DFT results

| compound | symmetry | system | theory | atomic volume [A^3/atom] | measured |
|---|---|---|---|---|---|
| Cd3STe2 | Imm2 | - | r²SCAN | 32 | - |
| CuSc3 | Pm-3m | - | r²SCAN | 20 | - |
| AlCHf3 | Cmcm | - | PET-OMat-S (machine-learned potential) | 17 | - |
| CaH6LuNa | P-6 | (11-20) plane strained biaxially by +0.8% | HSE06 | 11 | - |
| cubic SrHfO3 | Pm-3m | - | r²SCAN | 14 | - |
| Ge4Si7C | P3m1 | - | PET-MAD-S 1.6 (machine-learned potential) | 19 | - |
| FeSn2 | I4/mcm | -1.6% biaxial strain in the (001) plane | PBEsol | 18 | unstrained FeSn2 (I4/mcm): volume = 18.92 Å³/atom (295 K, diffraction) |
| AlFeGa | I4mm | - | PET-OMat-S (machine-learned potential) | 13 | - |